{"formula": "gamma′-trinickel aluminide", "sg": "Pm-3m", "xc": "DFT (PBEsol)", "stiffness matrix element C44 [GPa]": 146.4, "maximum local spin moment [μ_B]": 0.252, "Voigt-Reuss-Hill Poisson ratio ν_VRH": 0.297, "speed of sound (longitudinal, polycrystalline) [km/s]": 6.549, "aggregate shear-wave velocity VS [km/s]": 3.522, "Debye temperature from elastic constants [K]": 528.0, "expt.": "C44 125 GPa (L1_2, single crystal, 298 K), ordered moment 0.075 μB (cubic Cu3Au type (L1_2), for Ni, magnetisation), Poisson's ratio 0.308 (γ', polycrystalline average), Debye temperature 467 K (Cu3Au type, calorimetric, from fit at 10 to 15 K)"}
{"formula": "Hf2V3Co", "sg": "R-3m", "case": "neutral N in an interstitial position (N_i), vs. pure elements, 24 atoms/cell", "xc": "hybrid DFT (HSE06)", "remark": "doubtful: it includes the strain energy of another functional's geometry", "formation energy E_f [eV]": -1.08}
{"formula": "ordered MgBr0.5I1.5", "sg": "Pm", "case": "freestanding sheet, 1 layer thick", "xc": "TASK", "directional harmonic mean hole mass ⟨1/mh*⟩⁻¹ [m₀]": 0.547}
{"formula": "Ag2Cu3NiSn2", "sg": "Pm", "case": "neutral Ag-on-Cu antisite (Ag_Cu) (site 3 of 3), vs. pure elements, 32 atoms/cell", "xc": "r2SCAN+rVV10", "formation energy E_f [eV]": 0.06}